formula	symmetry	system	functional	remark	result	experiment
scheelite-type O4PbW	-	-	HSE06	-	calculated least direct gap 4.44 eV	band gap = 4.7 eV (thermoluminescence and photocurrent)
hexagonal La4SrY5(0001)	P-6m2, no. 187	-	PBE	-	work function 2.32 eV	-
KBi2F7	R-3m	-	HSE06	-	calculated least direct gap 5.94 eV	-
orthorhombic PtYbZn(1 0 1)	Pnma, no. 62	-	r²SCAN	-	work function 3.91 eV	-
Co2NiAl3	Cmcm	-	r²SCAN	the magnetic order is undecided	magnetic moment 0.26 μB/atom	-
orthorhombic RhZn2(2 1 0)	Pnma, no. 62	-	RPBE	-	adsorption energy of H by RPBE -0.34 eV	-
ThOsIrAsP	P4/nmm	-	LDA	-	formation energy -0.86 eV/atom	-
Y2CuO2I3	P21/m	-	r²SCAN+rVV10	-	formation energy -2.30 eV/atom	-
tetragonal AcBe4CsN4(0 0 1)	P4/nbm, no. 125	-	r²SCAN+rVV10	-	surface energy 0.47 J/m2	-
tetragonal Al9Nb3Ti4	P4/mmm, no. 123	-	r²SCAN	-	formation energy -0.40 eV/atom	-
orthorhombic BaBr4Zn	Pnna, no. 52	-	r²SCAN+rVV10	-	density 4.46 g/cm³; energy above competing phases 2 meV/atom; cohesive energy 3.42 eV/atom	-
tetragonal Ba2Bi	I4/mmm, no. 139	-	r²SCAN+rVV10	-	formation energy -1.01 eV/atom	-
cubic Ba2Rh(1 1 1)	Fm-3m, no. 225	-	PBE	-	work function 2.08 eV	-
monoclinic Au3O4P	C2/c, no. 15	-	r²SCAN	-	magnetic moment 0.00 μB/atom	-
tetragonal SiVZr	I4/mmm, no. 139	-	r²SCAN	-	volume 16.5 Å³/atom	SiVZr (P4/nmm): volume = 16.41 Å³/atom (diffraction)
tetragonal Ga3S8TlZn2	P-4, no. 81	-	r²SCAN+rVV10	-	density 4.38 g/cm³; energy above competing phases 44 meV/atom; cohesive energy 3.58 eV/atom	-
Cs4Li3F7	P321	-	r²SCAN	-	hole self-trapping energy 1.18 eV; depth of the self-trapped hole's level 3.90 eV	-
LiCu2VSe4	P-42m	-	r²SCAN+rVV10	-	volume 23.0 Å³/atom	-
tetragonal P2Pd2Sr(1 0 3)	I4/mmm, no. 139	-	PBE	-	work function 3.78 eV	-
Y3Ni2PdTl3	P-62m	-	r²SCAN	-	magnetic moment 0.00 μB/atom	-
Ca3O2(OH)2	R-3m	-	r²SCAN+rVV10	-	hole self-trapping energy 0.49 eV; depth of the self-trapped hole's level 1.56 eV	-
monoclinic CeP2(0 1 0)	P21/c, no. 14	-	r²SCAN+rVV10	-	surface energy 1.03 J/m2	-
trigonal LaO6TaZr	P312, no. 149	-	r²SCAN+rVV10	-	volume 14.3 Å³/atom	-
Zr2SiAs3	Pmc21	(010) surface	RPBE	-	adsorption energy of H by RPBE -0.51 eV	-